Simulation summary

In the lab, Li2ZnSnS4 (Pc) shows a band gap of 2.87 eV (powder, diffuse reflectance). When wurtz-kesterite Li$_2$ZnSnS$_4$ is calculated with HSE06 hybrid DFT, the theoretical direct gap E$_g$^dir is 3.38 eV and the theoretical E$_g$ (with SOC) is 3.37 eV.
When MnNb$_{31}$N$_{32}$ (#221) is calculated with r2SCAN meta-GGA, the magnetic moment per atom is 0.00 μB per atom.
When Ca$_2$Ir$_3$O$_8$ (#12) is calculated with r2SCAN meta-GGA, the density ρ is 7.71 g/cm3, the E$_{hull}$ (compound itself excluded from the hull) is 55 meV atom⁻¹ and the E$_{coh}$ is 5.34 eV atom⁻¹.
We ran r2SCAN0 on Ca$_{16}$CoSi$_7$O$_{32}$ (#1) (remark: the magnetic order is undecided) and found that its magnetic moment per atom is 0.09 μB per atom.
When NbNi$_4$ (#87) is calculated with r2SCAN meta-GGA, the shear modulus μ is 78 GPa and the modulus of elasticity in tension is 210 GPa.
We ran an optimally tuned hybrid (PBE-based, with a spin-orbit correction) on ottemannite Sn$_2$S$_3$ (#62) and found that its theoretical difference between the minimum direct gap and the fundamental gap with the optimally tuned hybrid functional is 0.07 eV.
We ran r2SCAN meta-GGA on a (01$\bar{1}$5)-oriented ZnAlSbTe surface (#160) (remark: may be polar) and found that its surface energy per unit area is 0.67 J/m^2.
Experimentally, CuGaSiSe4 (tetragonal) has a density of 4.71 g/cm³ (calculated from X-ray cell). When CuGaSiSe$_4$ (#82) is calculated with HSE06 hybrid DFT, the theoretical direct gap E$_g$^dir is 2.66 eV, the theoretical E$_g$ (with SOC) is 2.57 eV, the density ρ is 4.80 g/cm3 and the E$_{hull}$ (compound itself excluded from the hull) is 18 meV atom⁻¹.
When a (111)-oriented Lu$_2$Hf$_2$O$_7$ surface (#12) is calculated with r2SCAN meta-GGA, the surface energy per unit area is 1.11 J/m^2.
We ran r2SCAN+D4 on a (211)-oriented Y$_3$ZnC$_3$ surface (#123) and found that its surface energy per unit area is 1.18 J/m^2.
We ran r2SCAN meta-GGA on Nb$_2$Cu$_2$Ga$_3$ (#63) and found that its atomic volume is 14.8 Å3/atom.
We ran r2SCAN meta-GGA on SrRu2O6 (P-31m) and found that its magnetic moment per atom is 0.00 μB per atom.
We ran DD-r2SCANH on ErPO4 (I41/amd) (remark: 4f levels left out) and found that its theoretical energy band gap is 9.97 eV.
When Mg$_{15}$Zn$_9$Se$_{16}$S$_8$ (#1) (spin-paired calculation) is calculated with r2SCANh, the atomic volume is 23.7 Å3/atom.
We ran r2SCAN meta-GGA on the (0001) surface of CaAcAl (P63/mmc) and found that its WF is 2.63 eV.
We ran r2SCAN meta-GGA on Cu$_3$GeS$_4$ (#121) and found that its elongation ratio of the Wulff shape is 1.05, its flatness of the equilibrium crystal shape is 1, its relative area of the most exposed facet family in the Wulff construction is 28 %, its weighted surface energy of the Wulff shape is 0.59 J/m^2, its energy of formation for a particle 5 nanometres in size is -0.346 eV atom⁻¹ and its sphericity (Wulff construction) is 0.96.